DFT results

r2SCAN+rVV10 gives RbHS₃ in P2₁ a net magnetic moment of 0.00 μB/atom.
GGA-PBEsol gives La₄Cu in I4/m a logarithmic mean energy of the phonons that couple of 6.5 meV, a London penetration depth without defects of 88 nm, a coherence length without defects of 23 nm, a spread of the superconducting gap over the Fermi surface of 23 % and a product of λ and the phonons' mean square energy of 74 meV².
an index that was given by hand predicts that La2PtO4 in I4/mmm (gap: HSE06) (remark: with an index that was given by hand) has a mask's difference in best focus between two pitches of 15.2 nm, a thickness for an optical density of 3 at 193 nm of 126 nm and a film's extinction coefficient k at 193 nm of 0.83.
HSE predicts that GaAlN₂ in Pna2₁ has a theoretical least direct gap of 4.25 eV.
r²SCAN predicts that CaLaCrTiO₆ in Pc has a lowest optical vibration at Γ of 92 cm⁻¹.
HSE predicts that Zn₃Ta₂O₈ in C2/c has an electronic permittivity of 3.84, a lowest optical vibration at Γ of 72 cm⁻¹ and a highest vibration at Γ, with the longitudinal shift of 834 cm⁻¹.
G0W0 with spin-orbit coupling predicts that ZnAuGaS₃ in Cm has a theoretical band gap of 1.47 eV.
r2SCAN+rVV10 gives CsLi₂BS₃ in Pnma a bulk modulus of 26 GPa.
r²SCAN predicts that the (123) surface of CaFeO4 in I41/a has a work function of 5.40 eV.
Ziman's formula (on r2SCAN's electron-phonon coupling, with PBEsol's spin-orbit correction) predicts that Sc₃Te₄ in R3m has a rise of the phonon-limited resistivity with temperature at 300 K in r2SCAN, with any correction for spin-orbit coupling of 0.355 % per K.
Experimentally, NaInS2 (R-3m) has a band gap of 2.3 eV. HSE gives NaInS₂ in R-3m a theoretical band gap of 2.81 eV.
HSE predicts that OsSbSe in P2₁/c has a theoretical least direct gap of 1.95 eV.
r²SCAN predicts that Sc4ZrN5 in Immm has a volume of 11.5 Å³/atom.
r2SCAN, with independent particles predicts that Ti₄Mn₂Si₅ in Ibam has a film's extinction coefficient k at 365 nm of 2.26 and a film's refractive index n at 365 nm of 2.75.
r2SCAN+U predicts that CuNiMnO₄ in Imma has a formation energy of -1.36 eV/atom.
r²SCAN gives NbMo₅ in Cmmm a density of 9.92 g/cm³, an energy above competing phases of 0 meV/atom, a cohesive energy of 5.83 eV/atom and a states at Fermi level of 0.49 per eV per atom.
r2SCAN+rVV10 gives AgHgSbSe₂ in P2₁/m a density of 6.87 g/cm³, an energy above competing phases of 128 meV/atom and a cohesive energy of 2.49 eV/atom.
When Li2NiO2 (Immm) is measured, the volume is 9.39 Å³/atom (diffraction). r2SCAN+U, at 300 K with vibrations gives Li2NiO2 in P-3m1 a volume at 300 K with vibrations by r2SCAN+U of 8.50 Å³ per atom.
r²SCAN predicts that the (100) surface of Ca2FeIrO6 in P21/c has a surface energy of 1.40 J/m2.
r²SCAN gives ScNiCu in Pnma a volume of 14.6 Å³/atom.
r2SCAN+rVV10 predicts that the (11-2) surface of Ba₈Bi₄O₃ in C2 (remark: may be polar) has a surface energy of 0.48 J/m2.
Experimentally, Cs4Au7Sn2 (R-3m) has a volume of 30.41 Å³/atom (diffraction). r²SCAN gives Cs4Au7Sn2 in R-3m a volume of 31.6 Å³/atom.
r2SCAN+rVV10 predicts that scheelite ZrGeO₄ has a formation energy of -2.87 eV/atom.
r²SCAN predicts that MgHg₂Cd₂Te₅ in Cm has a formation energy of -0.51 eV/atom.
r²SCAN predicts that the (110) surface of Cu(BF4)F in C2/c has an ionization energy of 8.80 eV.
r2SCAN+U gives VSb₂O₅ in Pnma a formation energy of -1.87 eV/atom.
G₀W₀@r2SCAN predicts that rock salt ScAs has a lifetime of electrons at 2 eV by G0W0 of 16.0 fs, an inelastic mean free path of electrons at 2 eV by G0W0 of 7.8 nm, an inelastic mean free path of electrons at 5 eV by G0W0 of 2.0 nm, a lifetime of holes at 2 eV by G0W0 of 14.3 fs and an inelastic mean free path of holes at 2 eV by G0W0 of 5.4 nm.
r2SCAN+rVV10 predicts that the (123) surface of AgCuZnSnTe₄ in I-4 has a surface energy of 0.49 J/m2.
r2SCAN+DMFT at 600 K with a fixed double counting gives Cr₃AlB₄ in Pmmm a resistivity's change with a tenth of the assumed scattering rate of 78 %.
In experiments on LaGaO3 (orthorhombic perovskite, Pnma), the band gap is 4.4 eV. In experiments on LaGaO3 (perovskite, Pnma), the density is 7.208 g/cm³ (from unit-cell volume). HSE gives rhombohedral LaGaO₃ in R-3c a theoretical least direct gap of 5.63 eV, a theoretical band gap with spin-orbit coupling of 5.49 eV, a density of 7.26 g/cm³ and an energy above competing phases of 17 meV/atom.
HSE predicts that Zn3MoN4 in Pmn21 has a lattice thermal conductivity in its best direction at 300 K by the Boltzmann equation in HSE06 of 34.08 W/(m K) and a share of the lattice thermal conductivity in HSE06 at 300 K that is left in grains of 50 nm of 27.1 %.
Experimentally, Al5O6(BO3) (Cmc21) has a bulk modulus of 148 GPa (ceramic, 99% dense). r²SCAN predicts that mullite-type Al₅O₆(BO₃) has a bulk modulus of 174 GPa.